- RhBa4P [C2/m], -0.8% biaxial strain parallel to (001): r2SCAN volume 48 Å3/atom
- In6AgCuPd8 [I4/mmm]: PBEsol volume 16 Å3/atom
- Al2CoRh [Fm-3m]: PET-OMat-S (machine-learned potential) volume 13 Å3/atom
- WSrF6 [Fm-3m], initial space group: Fm-3m: PET-MAD-S 1.6 (machine-learned potential) volume 21 Å3/atom
- Ag4Au3 [I4/mmm]: PET-OMat-S (machine-learned potential) volume 18 Å3/atom
- C5H4N2O2 [P2_1/m], at 4 gigapascals: vdW-DF3-opt1 volume 8 Å3/atom [measured: C5H4N2O2 (P21/m) at ambient pressure: volume 10.17 Å³/atom (293 K, diffraction)]
- AlZr3O [Cmcm]: r2SCAN volume 17 Å3/atom
- Cu5Si [C2/m]: SevenNet-l3i5 (machine-learned potential) volume 12 Å3/atom
- Ni4CoSi10 [C2/m], uniaxial strain ∥ [001]: -3%: PET-OMat-S (machine-learned potential) volume 13 Å3/atom
- Na3ClBr2 [P-3m1]: SevenNet-l3i5 (machine-learned potential) volume 26 Å3/atom
- VSi2C3 [Cmc2_1], Cmc21 chemical order, 56% hetero-pairs: r2SCAN volume 11 Å3/atom
- ZnAg2Pt6 [Fmmm], +3.6% biaxial strain parallel to (001): PBEsol volume 15 Å3/atom
- FeMn5Pt6 [C2/m]: PBEsol (remark: not the ground state) volume 14 Å3/atom
- aluminum diboride (AlB2) [P6/mmm]: vdW-DF3-opt2 volume 9 Å3/atom
- Pb2SbTe2Se [Pm]: optB88-vdW volume 35 Å3/atom
- SnInCu [P4_2/mmc]: PBEsol volume 21 Å3/atom
- Sc3O [P6_322], +1.5% biaxial strain parallel to (0001): PET-OMAD-S (machine-learned potential) volume 18 Å3/atom
- Ca2HFBr2 [P-4m2]: HSE06 volume 22 Å3/atom
- ZrBa2GeO6 [P4/mmm]: PBEsol volume 13 Å3/atom
- SiZrTi2O8 [P422]: CHGNet 0.3.0 (machine-learned potential) volume 10 Å3/atom
- TiF3Cl [Pm-3m]: LDA volume 12 Å3/atom
- Fr2AsOF5 [I4mm], uniaxial strain ∥ [110]: -2.4%: PET-MAD-S 1.6 (machine-learned potential) volume 21 Å3/atom
- Sn2InCo4Sb [I4/mmm]: r2SCAN volume 17 Å3/atom
- Pt9LiAg2 [P-3m1]: PBEsol volume 15 Å3/atom